DFT results

Substitutional As on the Sn site (As_Sn) in černýite (Cu2CdSnS4) (1 in 4) was studied in r²SCAN, where its calculated largest Eg near the Fermi energy equals 0.252 eV and its calculated HOMO-LUMO gap equals 0.000 eV. As measured, undoped Cu2CdSnS4 (I-42m) has an optical gap of 1.37 eV. A neutral vacant Pt site (Va_Pt) (13-fold site) in SrCaPt8B2 (space group P-31m, trigonal) (36-atom cell) was studied in r²SCAN, where its average outward displacement of the defect's nearest neighbors equals -0.019 angstrom and its greatest distance moved by any host atom equals 0.175 angstrom. Within HSE, Pb7S2Se2Te3 (space group C2/m) is found to have a cell parameter a of 7.663 angstrom, a b-axis lattice constant of 4.423 angstrom and a unit-cell edge length c of 25.44 angstrom. A neutral Fe vacancy (site 4 of 6) in MnFe14Zn (space group Cmmm) (32-atom cell) was studied in r²SCAN, where its density of states N(E) averaged over approximately EF ± 0.4 eV equals 0.782 states/eV per atom, its near-EF spin polarization equals -57.71 %, its net spin magnetization integrated over the cell equals 77.86 μ_B and its maximum site-projected spin moment equals 3.186 μ_B. Hf4Cu3AgGe8 (space group I-42m, tetragonal) was studied in PET-OMAD-S (machine-learned potential), where its B0 equals 121 GPa. Within PET-OMat-S (machine-learned potential), a neutral vacant Co site (Va_Co) (6-fold site) in Ti4Co7Ge6 (space group Im-3m, cubic) (34-atom cell, from the pure elements) is found to have a defect formation enthalpy ΔHf of 1.48 eV. Within DFT-LDA, a neutral Cl vacancy in CsZnInCl6 (space group P312) (27-atom cell) is found to have a net spin magnetization integrated over the cell of 1 μ_B and a maximum site-projected spin moment of 0.242 μ_B. Within vdW-DF2, Ta2Ti (space group P6_3/mmc, hexagonal) (remark: doubtful: it includes the strain energy of another functional's geometry) is found to have a ΔH_mix from the P6/mmm end members Ti and Ta of -8.407 meV/atom. Within HSE, Mn substituting for Co in Co3N (space group P6322) (1 in 18) (remark: doubtful: the cell isn't fully relaxed) is found to have a density of states N(E) averaged over approximately EF ± 0.4 eV of 0.121 states/eV per atom, a near-EF spin polarization of -54.41 %, a net spin magnetization integrated over the cell of 38.1 μ_B and a maximum site-projected spin moment of 3.857 μ_B. RuCo3Cu4Au (space group Imm2, orthorhombic) was studied in HSE (remark: doubtful: it includes the strain energy of another functional's geometry), where its excess enthalpy over a mechanical mixture of I4/mmm RuCu4Au4 and I4/mmm RuCo4Cu4 equals 7.132 meV/atom. Within PBEsol+DMFT, SrRuIr2Ga4 (space group R-3m, rhombohedral) is found to have a highest long-lived on-site d-electron moment in the paramagnetic (PM) phase of 0.075 μ_B and a largest instantaneous d-shell magnetic moment of 1.423 μ_B. A neutral vacant Mn site (Va_Mn) in MnFePt2Ni4 (space group Pmm2, orthorhombic) (32-atom cell, from the pure elements) was studied in r2SCAN+rVV10 (remark: doubtful: it includes the strain energy of another functional's geometry), where its defect formation enthalpy ΔHf equals 2.73 eV. Within HSEsol, substitutional Ti on the Zr site (Ti_Zr) in Zr2C (space group P-3m1, trigonal) (25% Ti) is found to have a density of states N(E) averaged over approximately EF ± 0.4 eV of 0.512 states/eV per atom. Within HSE, cubic Cs2NaAlF6 (space group Fm-3m) is found to have an atomic volume of 16.3 Å³/atom. In the lab, Cs2NaAlF6 (R-3m) shows a volume of 16.42 Å³/atom (diffraction). Neutral Ga on the Cu site (Ga_Cu) in YCu4Ga8 (space group C2/m, monoclinic) (26-atom cell) was studied in HSE, where its density of states N(E) averaged over approximately EF ± 0.4 eV equals 0.243 states/eV per atom. Within r2SCAN+SOC, PtAg8 (space group I4/mmm) is found to have a density of states N(E) averaged over approximately EF ± 0.4 eV of 0.231 states/eV per atom.